- Ra6Bi2O11 (P1, No. 1): r2SCAN meta-GGA calculated band gap 1.9 eV
- KBiScOsO6 (R3, No. 146): HSE06 hybrid DFT calculated band gap 1.8 eV
- Ca3Al2As4 (C2/m): HSE06 hybrid DFT calculated band gap 1.3 eV
- Mn2TiO6 (Pmn21): r2SCAN meta-GGA calculated band gap 1.5 eV
- AgHg2InTe4 (I-4): r2SCAN+rVV10 calculated band gap 0.0 eV
- AgCuFe2Te4 (I-4, No. 82): HSE06 hybrid DFT calculated band gap 0.9 eV
- NbVS3 (P312, No. 149): r2SCAN+rVV10 calculated band gap 0.0 eV
- Rb3AsSe4 (Pnma, No. 62), start: r²SCAN: GW (G0W0 from r2SCAN) calculated band gap 3.2 eV
- Li3FeN2 (Ibam): HSE06 hybrid DFT calculated band gap 3.1 eV
- Rb2Pt3TiI6Cl6 (P-1, No. 2): HSE06 hybrid DFT calculated band gap 1.5 eV
- IrZn4C3 (P-3m1, No. 164): r2SCAN meta-GGA calculated band gap 0.0 eV
- BiMoS3 (P21/c, No. 14): r2SCAN+rVV10 (remark: without spin-orbit coupling) calculated band gap 0.2 eV
- YVI5 (P2/c, No. 13): r2SCAN+U+rVV10 calculated band gap 2.4 eV
- In4Hf3O12 (R3): DD-r2SCANH with spin-orbit coupling calculated band gap 5.1 eV
- chalcopyrite cadmium silicon arsenide: GW (G0W0 from HSE06) calculated band gap 1.7 eV [experiment: band gap = 1.55 eV]
- orthorhombic niobyl phosphate: HSE06 hybrid DFT calculated band gap 3.8 eV